formula	space group	case	experimental value	theory	remark	calculated electronic band gap [eV]
RbNaMg2Bi2	P4mm	-	-	TPSS	-	0.3
Mg2PN3	Cmc21	-2% biaxial strain in the (100) plane	unstrained Mg2PN3 (Cmc21): band gap 5.0 eV (powder, diffuse reflectance)	TM	-	3.8
LuAt3	Cmcm	on the lattice of LaAt3	-	DD-r2SCANH	-	2.6
B3As2Sb	I-4m2	-2% biaxial strain in the (001) plane	-	HSE	-	1.3
La2Ag2SiZn	P3m1, no. 156	fixed La2Ag2SiSn cell	-	HSE03	-	0.0
InAl2N3	P3m1, no. 156	uniaxially strained by -2% along [0001]	-	WC	-	1.2
Sn4TiS4Se6	P3m1	-	-	HSE06+D3(BJ)	-	0.9
MgPt4ZnSb	P4/mmm, no. 123	-	-	HSE12+SOC	-	0.0
Na2AgBr3	Immm	-	-	HISS+SOC	-	4.1
CsCu2BiCl6	R-3, no. 148	under 0.5 GPa	-	HSE	-	3.5
GaAl5As6	C222, no. 21	-	-	GLLB-SC	-	2.5
ordered Cd0.6Hg0.4Se	R3m, no. 160	(10-10) biaxial strain, ε = -1%	-	r2SCAN+D4	-	0.2
KRbNaInF6	F-43m	-	-	evGW0@r2SCAN	-	10.0
BaTiTa2O8	P-3m1, no. 164	fixed BaTiV2O8 cell	-	HSE	-	4.7
In4P2AsSb	P3m1	-	-	r2SCANh	-	0.2
Cs2Li4Br5Cl	I-42m, no. 121	under 0.5 GPa	-	HSE	-	5.9
In2BiSbSe4	P2/m, no. 10	(001) biaxial strain, ε = -0.8%	-	r2SCAN+SOC	-	0.0
hexagonal H4NF	-	under 9 GPa	-	HSE	-	8.3
Ga6N5P	P31m	-	-	GGA-PBEsol	-	1.3
Ba2RuTlO6	Fm-3m, no. 225	-	-	HSE	not the ground state	1.5
BaAs3	C2/m, no. 12	(001) plane strained biaxially by +1.6%, remaining dimensions unchanged	-	HSE	doubtful	0.3
Ru2Ge3	P-4c2, no. 116	under 12 GPa	Ru2Ge3 (tetragonal (high-temperature), P-4c2) at ambient pressure: band gap 0.34 eV (high-temperature phase, from resistivity, resistivity vs temperature)	MN12-SX	-	1.3
Bi3ScS3Te3	Pm, no. 6	-	-	PBEsol0	-	2.0
InSb	Cmcm, no. 63	(010) biaxial strain, ε = +2.4%	unstrained InSb (cubic, F-43m): band gap 0.18 eV (300 K)	HSE	-	0.0